Formula  Symmetry  Case  Method  Remark  Result  measured
corundum-type V2O3  R-3c  (11-20)-plane biaxial strain: +1%, cell clamped out of plane  r²SCAN  -  average DOS within approximately ±0.2 eV of the Fermi level 0.487 states/eV per atom; spin polarization around the Fermi energy 100 %; largest local magnetic moment (spin contribution) 1.906 Bohr magnetons; E(ε) − E(0) 2.597 meV/atom; ⟨σ∥⟩ (tension positive) 4.813 GPa  unstrained V2O3 (R-3c): ordered moment 1.2 μB (for V)
C3H5N3O8  Cmc21  -  r2SCAN+D3(BJ)  -  frequency of the lowest Γ-point optical mode (negative values denote imaginary frequencies) 38.40 cm-1  -
Al2TeSe4  C2/m  -  HSE06+D3  -  electron effective mass m* 0.29 m_e  -
CaZn7O12  Im-3  +2% biaxial strain in the (001) plane  r²SCAN  -  cell volume per atom 10.4 Å³ per atom  -
AuAgPd2In2  P3m1  +2% biaxial strain in the (0001) plane  GGA-PBEsol  doubtful  E(ε) − E(0) 11.03 meV/atom  -
MgYAu2  P4/mmm  -  GGA-PBEsol  -  frequency of the lowest Γ-point optical mode (negative values denote imaginary frequencies) 63.17 cm-1  -
ScHfIn  P4/nmm  -  v2-sregTM  -  average DOS within approximately ±0.2 eV of the Fermi level 0.872 states/eV per atom  -
Pd5PtSn8  P2/m  under +2.4% shear between [001] and [010]  r²SCAN  -  average DOS within approximately ±0.4 eV of the Fermi level 0.339 states/eV per atom; E(ε) − E(0) 1.556 meV/atom; shear stress component 0.985 GPa  -
Ge2Ga2S5  P-3m1  -1.2% biaxial strain in the (0001) plane  r2SCAN+rVV10  -  ε⊥ (normal to the (0001) plane) 0.967 %  -
Rb2CuCrCl6  P-3m1  parallel spin configuration  ωB97X  -  computed electronic band gap 7.06 eV  -
ScSb3Se6  R-3m  biaxial ε∥ = +1%, (0001) plane  HSE  -  computed minimum direct band gap 0.415 eV  -
Ga6Se5S  P3m1  -  DFT-LDA  -  direction-averaged hole mass mh (harmonic mean) 0.238 m_e  -
CuAuSn8  C222  -  TM  doubtful  average DOS within approximately ±0.2 eV of the Fermi level 0.446 states/eV per atom  -
NaVN2  Fd-3m  -  GGA-PBEsol  -  cell volume per atom 17.0 Å³ per atom  -
SrMnSb2  P4/nmm  +1.5% biaxial strain in the (001) plane  GGA-PBEsol  -  largest local magnetic moment (spin contribution) 3.573 Bohr magnetons; E(ε) − E(0) 3.451 meV/atom; ⟨σ∥⟩ (tension positive) 1.410 GPa  unstrained SrMnSb2 (orthorhombic Pnma): ordered moment 3.8 μB (for Mn, neutron diffraction)
C8Br8O2Te2  P-1  -  DFT-LDA  doubtful  direction-averaged hole mass mh (harmonic mean) 4.177 m_e  -
MgCoIrSn  F-43m  -  r²SCAN  -  elastic stiffness constant C12 119.7 GPa; elastic stiffness constant C44 96.11 GPa; largest local magnetic moment (spin contribution) 1.373 Bohr magnetons; VRH Poisson's ratio 0.311; longitudinal acoustic velocity (polycrystalline average) 4.541 km/s; shear sound speed (polycrystalline) 2.379 km/s  -
B4BiAsSb2  Amm2  (001)-plane biaxial strain: +1.6%, cell clamped out of plane  LAK  -  strong-absorption onset (α = 10 μm⁻¹) 2.792 eV; power reflection coefficient at 589 nm 32.42 %; refractive index at a wavelength of 589 nm 3.643; 589 nm extinction coefficient 0.076; refractive index at a wavelength of 193 nm 2.070; 193 nm extinction coefficient 3.103  -
HfZrN2  C2/m  -  DFT-LDA  -  formation enthalpy -2.43 eV atom⁻¹  -
Ir3Rh3Pt2Al8  Fmm2  Fmm2-ordered, unlike-pair fraction 57%  rev-vdW-DF2  doubtful: it includes the strain energy of another functional's geometry  formation enthalpy -0.93 eV atom⁻¹  -
Sc3NiZn2  P-3m1  -  MS-B86bl  -  average DOS within approximately ±0.2 eV of the Fermi level 0.668 states/eV per atom  -
C16H11ClO  P1  -  HSE06+D3  -  computed minimum direct band gap 3.177 eV  -
Sb3InTe6  R3m  -  r2SCAN-L  doubtful: the gap is so narrow that the bands may be crossed or inverted  computed minimum direct band gap 0.417 eV  -
NpPd2Si2  I4/mmm  (110)-plane biaxial strain: +3.6%, cell clamped out of plane  r2SCAN-L  not the ground state  average DOS within approximately ±0.2 eV of the Fermi level 0.828 states/eV per atom; spin polarization around the Fermi energy 18.43 %; largest local magnetic moment (spin contribution) 3.729 Bohr magnetons  -
Nb2WVS8  Pmm2  -  r2SCAN+D3(BJ)  -  cell volume per atom 18.7 Å³ per atom  -
Ti3Si  Pmmn  -  vdW-DF2  -  average DOS within approximately ±0.2 eV of the Fermi level 0.877 states/eV per atom  -
Pt3Al5  Cmmm  -  EAM (force field)  doubtful: it relaxed to a cell whose proportions differ from the given one's by over 8%; without LO-TO splitting  maximum zone-center phonon frequency (no LO-TO splitting) 311 cm-1  -
B4NP2As  Pmm2  -  r2SCAN0  -  computed minimum direct band gap 1.893 eV  -
LaInGa  P63/mmc  at the lattice parameters of LaHgGa  GGA-PBEsol  -  average nearest-neighbour interatomic distance 2.906 angstrom; average nearest-neighbor distance at the 3-coordinate In site 2.699 angstrom  -
Ti2Pt3  Cmcm  -  GGA-PBEsol  -  cell volume per atom 15.2 Å³ per atom  -
wurtzite-stannite Cu2CdGeS4  -  uniaxial strain ∥ [001]: +1.6%, transverse dimensions constant  r²SCAN  -  computed minimum direct band gap 0.742 eV  unstrained Cu2CdGeS4 (orthorhombic wurtzite-like, Pmn21): band gap 2.05 eV (quoted from earlier experiment)
GeSbTe3  R3m  +4.5% biaxial strain in the (0001) plane  r2SCAN+rVV10  -  average DOS within approximately ±0.2 eV of the Fermi level 0.689 states/eV per atom; ⟨σ∥⟩ (tension positive) 1.750 GPa  -